DFT results

PET-MAD-S 1.6 (machine-learned potential) predicts that Si2GeSn (Pmm2) (+1.5% shear strain between [100] and [001]) has a frequency of the lowest Γ-point optical mode (negative values denote imaginary frequencies) of 89.59 1/cm.
PBEsol gives the aluminum vanadium arsenide Al3V2As3 (R32) (ferromagnetic (10-10) sheets with alternating magnetization) a volume per atom of 15.2 Å^3/atom.
PBE predicts that Mn2AlSb (P21) (+1.6% biaxial strain in the (100) plane) has a volume per atom of 15.5 Å^3/atom.
RPBE predicts that the indium gallium nitride In2GaN3 (Cm) has a volume per atom of 15.2 Å^3/atom.
PET-MAD-S 1.6+D3(BJ) (machine-learned potential) gives 3C-silicon carbide (+2% (001) biaxial strain) a volume per atom of 10.5 Å^3/atom. In the lab, unstrained SiC (F-43m) shows a volume of 10.35 Å³/atom (diffraction).
PBEsol predicts that LuScSi2O7 (C2) has a computed direct band gap of 4.814 eV.
PBE gives the yttrium cobalt germanide Y2Co12Ge7 (P-6) a magnetic moment per atom of 0.15 Bohr magnetons per atom.
PBE predicts that B2AsSb (P-4m2) has a K_0 of 112 GPa.
PET-OMat-S (machine-learned potential) predicts that InAlO3 (P63/mmc) (on the lattice of InGaO3) has a frequency of the lowest Γ-point optical mode (negative values denote imaginary frequencies) of 86.50 1/cm.
LDA gives Al3As2Sb (I-4m2) a volume per atom of 24.2 Å^3/atom.
MACE-MPA-0 (machine-learned potential) gives intermetallic Y2CoAgBi2 (R3m) (under biaxial strain of +2% in the (0001) plane, other dimensions fixed) a strain energy E_s of 8.222 meV per atom and a mean in-plane normal stress in the tension-positive convention of 2.520 GPa.
PET-OMAD-S (machine-learned potential) gives Al5NP4 (Imm2) (-0.8% uniaxial deformation along [010]) a strain energy E_s of 0.512 meV per atom and a uniaxial stress σ (positive in tension) of -1.138 GPa.